{"formula": "fcc Ti", "experimental value": "Ti (P63/mmc): volume = 17.66 Å³/atom (diffraction)", "xc": "DFT-r2SCAN", "mean atomic volume [Å3/atom]": 17.3}